r2SCAN gives ScAl3O6 (R3) (temperature: 300, grain: 20) a c-axis lattice thermal conductivity at 300 K from the Boltzmann transport equation with r2SCAN of 14.84 W/m·K.
r2SCAN gives chalcopyrite BeSiAs2 (temperature: 300) a c-axis lattice thermal conductivity at 300 K from the Boltzmann transport equation with r2SCAN of 124.53 W/m·K.
r2SCAN predicts that BeWO4 (I41/amd) (temperature: 300, grain: 20) has a c-axis lattice thermal conductivity at 300 K from the Boltzmann transport equation with r2SCAN of 20.08 W/m·K.
r2SCAN+rVV10 predicts that Bi2O2ICl (Pmma) (temperature: 300) has a c-axis lattice thermal conductivity at 300 K from the Boltzmann transport equation with r2SCAN of 0.41 W/m·K.
r2SCAN predicts that β′-MoO3 (P21/c) (temperature: 300) has a c-axis lattice thermal conductivity at 300 K from the Boltzmann transport equation with r2SCAN of 4.88 W/m·K.
r2SCAN gives CsMgH3 (R-3m) (temperature: 300) a c-axis lattice thermal conductivity at 300 K from the Boltzmann transport equation with r2SCAN of 4.58 W/m·K.
r2SCAN predicts that HfSnO4 (Cmmm) (temperature: 300) has a c-axis lattice thermal conductivity at 300 K from the Boltzmann transport equation with r2SCAN of 46.78 W/m·K.
r2SCAN predicts that calcite-type GaBO3 (temperature: 300) has a c-axis lattice thermal conductivity at 300 K from the Boltzmann transport equation with r2SCAN of 17.49 W/m·K.
r2SCAN predicts that AgGa2Si2As5 (C2) (temperature: 300, grain: 50) has a c-axis lattice thermal conductivity at 300 K from the Boltzmann transport equation with r2SCAN of 8.36 W/m·K and a bulk-normalised phonon thermal conductivity κph/κph,bulk at grain size d = 50 nm and T = 300 K (r2SCAN) of 29 %.
r2SCAN+rVV10 gives Al2GeSe (I-42d) (temperature: 300, grain: 20) a c-axis lattice thermal conductivity at 300 K from the Boltzmann transport equation with r2SCAN of 23.37 W/m·K.
r2SCAN predicts that ScGa3N4 (P63mc) (temperature: 300) has a c-axis lattice thermal conductivity at 300 K from the Boltzmann transport equation with r2SCAN of 62.11 W/m·K.
r2SCAN+rVV10 gives Al2CO (I-42d) (temperature: 300, grain: 20) a c-axis lattice thermal conductivity at 300 K from the Boltzmann transport equation with r2SCAN of 51.00 W/m·K.
r2SCAN predicts that BeAs2 (C2/c) (temperature: 300) has a c-axis lattice thermal conductivity at 300 K from the Boltzmann transport equation with r2SCAN of 41.59 W/m·K.
r2SCAN+rVV10 predicts that Si4BC4P (R3m) (temperature: 300, grain: 20) has a c-axis lattice thermal conductivity at 300 K from the Boltzmann transport equation with r2SCAN of 233.97 W/m·K.
r2SCAN gives LiCoO2 (Fd-3m) (temperature: 300) a c-axis lattice thermal conductivity at 300 K from the Boltzmann transport equation with r2SCAN of 17.59 W/m·K. In experiments on LiCoO2 (R-3m), the thermal conductivity is 4 W/(m K) (polycrystal, 280 K, steady-state).
r2SCAN+D4 predicts that ZrAt2 (P63/mmc) (temperature: 300) has a c-axis lattice thermal conductivity at 300 K from the Boltzmann transport equation with r2SCAN of 0.77 W/m·K.